DFT results

At the DFT (PBEsol) level, zinc-blende CdSe (F-43m) shows a theoretical smallest direct gap of 0.481 eV. As measured, it has a band gap of 1.7 eV (sphalerite, 300 K, direct).

At the DFT (PBEsol) level, Li$_{6}$BiAs (P4/mmm, No. 123) (remark: without LO-TO splitting) shows a highest zone-center phonon of 410 cm⁻¹.

At the PET-OMat-S (machine-learned potential) level, Sc$_{2}$MnS$_{4}$Cl$_{2}$ (I4/mmm, No. 139) (remark: without LO-TO splitting) shows a highest zone-center phonon of 369 cm⁻¹.

At the DFT (PBE) level, an atomically thin sheet of IrRuCl$_{6}$ shows a magnetic moment of 0.12 μB per atom.

According to r²SCAN+rVV10, BiSb$_{3}$SeTe$_{5}$ (Cm, No. 8) (remark: doubtful: it includes the strain energy of another functional's geometry) has a formation energy of -0.20 eV per atom.

At the PBE+D3(BJ) level, β-InSe (P63/mmc) shows a lowest optical phonon at the zone centre (negative if imaginary) of 10.51 cm⁻¹.

According to DFT (PBE), MnP-type nickel monosilicide (Pnma, No. 62) ((001)-plane biaxial strain: -3%) has a density of states within about 0.2 eV of the Fermi level of 0.312 states/eV per atom and a mean in-plane stress, positive in tension of -9.238 GPa.

According to DFT (PBEsol), an atomically thin sheet of MoS$_{2}$ (molybdenum disulfide) (-1.6% in-plane uniaxial strain perpendicular to the shortest lattice vector) has a lowest optical phonon at the zone centre (negative if imaginary) of 285.8 cm⁻¹.

According to DFT (PBEsol), Si$_{6}$Ge$_{5}$Sn (P3m1, No. 156) (+1% [0001] uniaxial strain) has a mean transverse strain of -0.195 %.

According to DFT (PBE), ordered PbS$_{0.5}$Se$_{0.5}$ (P$\bar{1}$, No. 2) (atomic ordering with P$\bar{1}$ symmetry) (remark: doubtful: so small a gap may close between the k-points) has a theoretical band gap of 0.07 eV. As measured, PbS0.5Se0.5 (alloy, Fm-3m) has a band gap of 0.33 eV (300 K).

According to DFT-LDA, LiNbO$_{3}$ (lithium niobate) (C2/m, No. 12) (-1.6% [010] uniaxial strain) has a volume of 11.2 Å³ per atom. Experiment gives unstrained LiNbO3 (R3c) a volume of 10.61 Å³/atom (293 K, diffraction).

At the DFT (PBE) level, W$_{2}$TiVO$_{8}$ (Immm, No. 71) ((001)-plane biaxial strain: +2.4%) (remark: not the ground state; doubtful) shows a density of states within about 0.4 eV of the Fermi level of 0.393 states/eV per atom, a largest spin moment on one atom of 1.423 μB and an energy relative to the unstrained cell of 21.38 meV/atom.

According to SCAN, simple cubic tin (pressurized to 8 GPa) has a volume of 25.4 Å³ per atom. Experiment gives Sn (I41/amd) at ambient pressure a volume of 27.06 Å³/atom (298 K, diffraction).

At the MACE-MPA-0 (machine-learned potential) level, AuInO2 (P63/mmc) shows a volume of 15.6 Å³ per atom.

At the PET-OMAD-S (machine-learned potential) level, GeAs$_{2}$S$_{2}$Te$_{2}$ (R3m, No. 160) (remark: doubtful: it includes the strain energy of another functional's geometry) shows a formation energy of -0.06 eV per atom.

At the DFT-LDA level, Ga$_{3}$P$_{2}$As (P3m1, No. 156) ([11$\bar{2}$0], [0001] shear strain component = +4.5%) shows a theoretical band gap of 0.92 eV.

According to rSCAN, PtIn2 (Fm-3m) (remark: doubtful: it includes the strain energy of another functional's geometry) has a formation energy of -0.58 eV per atom.

At the SevenNet-0 (machine-learned potential) level, LaYSc2O6 (Cm) (-1% biaxial strain in the (001) plane) shows a volume of 13.5 Å³ per atom.

According to r2SCAN meta-GGA, Nb$_{6}$RhPt (P4/mmm, No. 123) has a density of 10.35 g/cm³, a mean distance to the nearest neighbour of 2.742 Å, a lattice constant a of 3.877 Å, a lattice constant c of 9.127 Å and a mean distance from the Nb site to its 12 nearest neighbours of 2.910 Å.

At the DFT (PBE) level, cubic perovskite barium stannate shows a Poisson's ratio (Hill average) of 0.205, a longitudinal speed of sound in a polycrystal of 5.912 km/s, a transverse speed of sound in a polycrystal of 3.600 km/s and an elastic Debye temperature of 479.5 K. In the lab, it shows a Poisson's ratio of 0.22 (cubic, ceramic), a longitudinal speed of sound of 6373 m/s, or 6.373 km/s (ceramic, 95% dense, ultrasonic pulse-echo), a transverse speed of sound of 3333 m/s (cubic, single crystal, 298 K) and a Debye temperature of 497 K (cubic, single crystal, calorimetric).

At the DFT (PBEsol) level, HfZr$_{2}$GeO$_{8}$ (I$\bar{4}$, No. 82) ((001)-plane biaxial strain: -1%) shows a volume of 10.7 Å³ per atom.

At the revPBE level, Re1 S2 Se2 V1 (P6̄m2, No. 187) shows a density of states within about 0.2 eV of the Fermi level of 0.737 states/eV per atom, a spin polarisation near the Fermi level of -19.10 % and a largest spin moment on one atom of 0.580 μB.

At the HSE03 level, SrMnO3 (C2221) (remark: not the ground state) shows a theoretical band gap of 2.57 eV. Measurements on SrMnO3 (4H hexagonal perovskite, P63/mmc) find a band gap of 2.5 eV (film, UV-Vis transmission).

At the r2SCAN meta-GGA level, FeNbSe$_{4}$ (P$\bar{6}$m2, No. 187) ((0001)-plane biaxial strain: -2.4%) shows a density of states within about 0.2 eV of the Fermi level of 0.540 states/eV per atom, a spin polarisation near the Fermi level of 17.06 % and a largest spin moment on one atom of 2.347 μB.